{"compound": "HfTaSi2", "space_group": "R-3m", "method": "LAK", "cell volume per atom [Å³ per atom]": 18.3}
{"compound": "NbWS2Se2", "space_group": "Pm", "method": "GFN1-xTB (tight binding)", "cell volume per atom [Å³ per atom]": 17.5}
{"compound": "ZnSnCSe", "space_group": "I212121", "system": "uniaxial [010] strain of -1.5%", "method": "DFT-PBE", "cell volume per atom [Å³ per atom]": 19.8}
{"compound": "WIrO6", "space_group": "P4/mmm", "system": "(100) in-plane biaxial strain of +1%", "method": "DFT-PBE", "cell volume per atom [Å³ per atom]": 13.8}
{"compound": "AuIn2", "space_group": "P-3m1", "method": "DFT-PBEsol", "cell volume per atom [Å³ per atom]": 22.6, "measured": "AuIn2 (Fm-3m): volume 22.91 Å³/atom (diffraction)"}
{"compound": "AlTaO4", "space_group": "Cmc21", "system": "-1.5% biaxial strain in the (001) plane", "method": "DFT-r2SCAN", "cell volume per atom [Å³ per atom]": 11.7, "measured": "unstrained AlTaO4 (C2/m): volume 11.73 Å³/atom (diffraction)"}
{"compound": "ordered Ge1.5Si1.5N4", "space_group": "C2", "method": "PET-MAD-S 1.6 (machine-learned potential)", "cell volume per atom [Å³ per atom]": 10.3}
{"compound": "ordered Ge0.7Si0.3", "space_group": "R3m", "method": "GFN1-xTB (tight binding)", "cell volume per atom [Å³ per atom]": 23.6}
{"compound": "Mg4As2Se", "space_group": "P-6m2", "method": "DFT-r2SCAN", "cell volume per atom [Å³ per atom]": 27.1}
{"compound": "δ-titanium(III) nitride", "method": "DFT-PBEsol", "cell volume per atom [Å³ per atom]": 9.4, "measured": "volume 9.49 Å³/atom (diffraction)"}
{"compound": "ScAlSe3", "space_group": "P63/mmc", "method": "SevenNet-l3i5 (machine-learned potential)", "cell volume per atom [Å³ per atom]": 24.3}
{"compound": "SnSrHf2O6", "space_group": "Amm2", "method": "SevenNet-l3i5 (machine-learned potential)", "cell volume per atom [Å³ per atom]": 14.4}
{"compound": "MoCrC2", "space_group": "P63/mmc", "method": "DFT-PBEsol", "cell volume per atom [Å³ per atom]": 9.2}
{"compound": "SbTaS2Se2", "space_group": "P-6m2", "system": "uniaxial [11-20] strain of +0.5%", "method": "PBE+D3(BJ)", "cell volume per atom [Å³ per atom]": 21.9}
{"compound": "Tl3AsS3", "space_group": "R3m", "system": "(11-20) in-plane biaxial strain of -2%", "method": "PET-OMat-S (machine-learned potential)", "cell volume per atom [Å³ per atom]": 28.7, "measured": "unstrained Tl3AsS3 (R3m): volume 26.41 Å³/atom (diffraction)"}
{"compound": "Nd2NiO4", "space_group": "Fmmm", "method": "CHGNet 0.3.0 (machine-learned potential)", "cell volume per atom [Å³ per atom]": 13.2, "measured": "Nd2NiO4 (Cmce): volume 13.00 Å³/atom (diffraction)"}
{"compound": "CeNi4Si", "space_group": "Cmmm", "method": "MACE-MPA-0 (machine-learned potential)", "cell volume per atom [Å³ per atom]": 13.8}
{"compound": "Ti2AuCuSi4", "space_group": "P-4m2", "method": "DFT-r2SCAN", "cell volume per atom [Å³ per atom]": 14.4}
{"compound": "MgSeO", "space_group": "R3", "method": "PBE+D3(BJ)", "cell volume per atom [Å³ per atom]": 14.6}
{"compound": "Zr3VC4", "space_group": "Pm-3m", "method": "DFT (LDA)", "cell volume per atom [Å³ per atom]": 11.5}
{"compound": "LiPtGa2", "space_group": "Fm-3m", "method": "MACE-MPA-0 (machine-learned potential)", "cell volume per atom [Å³ per atom]": 14.6, "measured": "volume 13.87 Å³/atom (diffraction)"}
{"compound": "defect chalcopyrite mercury gallium sulfide", "system": "uniaxial [001] strain of +1%", "method": "DFT-PBEsol", "cell volume per atom [Å³ per atom]": 22.2, "measured": "unstrained HgGa2S4 (I-4): volume 22.21 Å³/atom (diffraction)"}
{"compound": "In7P5As2", "space_group": "R3m", "system": "uniaxial [0001] strain of +2.4%", "method": "DFT-PBEsol", "cell volume per atom [Å³ per atom]": 26.5}
{"compound": "SnZnO2", "space_group": "P4mm", "method": "optB88-vdW", "cell volume per atom [Å³ per atom]": 16.6}